{"formula": "Cu2P7", "sg": "C2/m", "case": "(11-1) surface", "xc": "DFT-r2SCAN", "E_surf [J m⁻²]": 0.69}
{"formula": "Sc10As3Te3", "sg": "P-62m", "xc": "DFT-PBEsol", "magnetization M [μB/atom]": 0.00}
{"formula": "Ag4HgSi2S7", "sg": "Cc", "xc": "DFT-r2SCAN", "ΔHf [eV per atom]": -0.44}
{"formula": "Ca2In2O5", "sg": "Pnma", "xc": "QSGW", "minimum direct band gap (QSGW) [eV]": 4.55}
{"formula": "RuPt3", "sg": "P4/nmm", "xc": "DFT-r2SCAN", "magnetization M [μB/atom]": 0.00}
{"formula": "Mg3Zn12GeTe16", "sg": "I-4m2", "xc": "HSEsol", "ΔHf [eV per atom]": -0.59}
{"formula": "sudburyite (PdSb)", "sg": "P63/mmc", "xc": "r²SCAN with the RPA's correction", "RPA-corrected mean E_vac for a set of vacancies [eV]": 1.14}
{"formula": "MnSc7V8O32", "sg": "P1", "xc": "r²SCANh", "calculated electronic band gap [eV]": 2.22}
{"formula": "Mg7NbBe8Si16P32", "sg": "I-4", "xc": "DFT-r2SCAN", "density [g/cm³]": 2.46, "energy above the convex hull of competing phases [meV atom⁻¹]": 99, "energy of cohesion [eV per atom]": 4.02}
{"formula": "Li2BaSrH6", "sg": "Fm-3m", "xc": "r²SCAN+U ΔSCF, scaled to measurement", "estimated position of the lowest-energy 4f–5d absorption of trivalent cerium [eV]": 3.06}
{"formula": "Ca6Sn2O", "sg": "Fm-3m", "xc": "DFT-r2SCAN", "atomic volume [Å³ per atom]": 26.4}
{"formula": "Sn4SbTe3", "sg": "I4/mmm", "xc": "r²SCAN+rVV10", "atomic volume [Å³ per atom]": 30.6}
{"formula": "Mn3NiP2", "sg": "Pmc21", "case": "(010) surface", "xc": "RPBE", "remark": "on (010), next to Mn and Ni", "DFT-RPBE energy of side-by-side N2 dissociation products [eV]": 0.54}
{"formula": "Na4AgCl5", "sg": "Immm", "xc": "a fit to the RPA's screening (on r²SCAN's bands)", "screening parameter μ [Å⁻¹]": 1.28}
{"formula": "Ti3Ge2", "sg": "P4/mbm", "xc": "DFT-PBEsol", "atomic volume [Å³ per atom]": 15.6}
{"formula": "Pb2ZnO5", "sg": "Cmcm", "xc": "DFT-HSE06", "atomic volume [Å³ per atom]": 14.4}
{"formula": "Zr4AgN2", "sg": "Cmcm", "xc": "DFT-r2SCAN", "atomic volume [Å³ per atom]": 16.1}
{"formula": "Sr8PbY3Cu8Nb4O32", "sg": "Immm", "xc": "DFT-r2SCAN", "atomic volume [Å³ per atom]": 12.4}
{"formula": "(310)-oriented Na3LaO3 surface", "sg": "Pm-3m", "xc": "r²SCAN+rVV10", "E_surf [J m⁻²]": 0.83}
{"formula": "Hf15TaO32", "sg": "P1", "xc": "r²SCAN0", "density [g/cm³]": 10.24, "energy above the convex hull of competing phases [meV atom⁻¹]": 9}
{"formula": "NaBiO2", "sg": "C2/c", "xc": "DFT-r2SCAN", "atomic volume [Å³ per atom]": 15.5, "lab value": "volume 15.60 Å³/atom (diffraction)"}
{"formula": "Mg2Si", "sg": "Pnma", "case": "N interstitial defect", "xc": "DFT-r2SCAN", "N binding energy (one added atom) [eV]": 0.74, "relaxation volume Ω_rel of an interstitial nitrogen atom [Å³]": 5.0, "Δμ_tot of the cell upon incorporation of a single N atom [Bohr magnetons]": 0.00}
{"formula": "MgBe2Te3", "sg": "Cc", "xc": "r²SCAN+rVV10", "atomic volume [Å³ per atom]": 25.7}
{"formula": "CdSn2As2", "sg": "R-3m", "xc": "r²SCANh", "ΔHf [eV per atom]": -0.07}
{"formula": "Sr2Hf3O8", "sg": "C2/m", "xc": "an estimate of Ce³⁺'s light (r²SCAN+U ΔSCF and a learned potential's force constants)", "predicted Stokes shift ΔS of the Ce³⁺ activator [eV]": 0.50, "predicted full width at half maximum of each of the two Ce³⁺ emission sub-bands at 300 K [meV]": 294}
{"formula": "(100)-oriented Nb6RuZn surface", "sg": "P4/mmm", "xc": "DFT-r2SCAN", "E_surf [J m⁻²]": 2.17}
{"formula": "bixbyite-type Zr2ON2", "sg": "Ibca", "xc": "DFT-r2SCAN", "density [g/cm³]": 5.77, "energy above the convex hull of competing phases [meV atom⁻¹]": 11, "energy of cohesion [eV per atom]": 7.15}
{"formula": "(100)-oriented B1 CaPo surface", "xc": "DFT-r2SCAN", "valence band maximum below the vacuum level [eV]": 4.67}
{"formula": "Ag23Cu(PO4)8", "sg": "I-4", "xc": "HSEsol", "magnetization M [μB/atom]": 0.00}
{"formula": "SrAg7Au8F32", "sg": "I422", "xc": "PBE0", "ΔHf [eV per atom]": -1.33}
{"formula": "LiSi2N3", "sg": "Cmc2_1", "xc": "r²SCAN+rVV10", "ΔHf [eV per atom]": -1.37}
{"formula": "Cr2V4O13", "sg": "P2_1/c", "xc": "r²SCAN+U", "atomic volume [Å³ per atom]": 14.4, "lab value": "volume 14.33 Å³/atom (298 K, diffraction)"}